* Au3In2Sn (C2/m): DFT (PBE) N(E) within ~0.2 eV of E_F 0.287 states/eV per atom
* Hg2SSe (P3m1): WC ΔH_f -0.28 eV/atom
* wurtzite GaP, (10-10) plane strained biaxially by -0.8%: GLLB-SC calculated VBM–CBM gap 2.05 eV [observed: GaP (wurtzite, P63mc): band gap 2.13 eV (nanostructure, 4 K)]
* SnGeSSe3 (P3m1), (0001) plane strained biaxially by -2.4%: PBE+D3(BJ) total energy per atom referenced to zero strain 12.14 meV/atom, average in-plane stress (tensile positive) -3.315 GPa
* PbFe2TiO6 (R3), (0001) plane strained biaxially by -0.5%: DFT (PBEsol) highest spin moment of any atom 3.625 μB, total energy per atom referenced to zero strain 0.643 meV/atom, average in-plane stress (tensile positive) -1.466 GPa
* 1T-SnS2, (0001) plane strained biaxially by -1.2%: PBE+D3(BJ) volume 22.2 A^3/atom
* wurtzite InAs, (0001) plane strained biaxially by +2%: r2SCAN+D3(BJ) (remark: without LO-TO splitting) highest optical phonon frequency at Γ 207 cm^-1 [observed: InAs (P63mc): highest zone-centre phonon 217.2 cm⁻¹ (nanostructure, 78 K, Raman scattering)]
* AuCo4In3 (P-6m2), external pressure of 7.5 GPa: DFT (PBEsol) lattice constant a 2.824 Å, lattice parameter c 17.65 Å, ρ_calc 10.58 g/cc, mean distance to the closest neighbouring atom 2.533 Å, shortest center-to-vertex distance in the In coordination polyhedron 2.699 Å, longest In–neighbour distance in the first coordination sphere 2.824 Å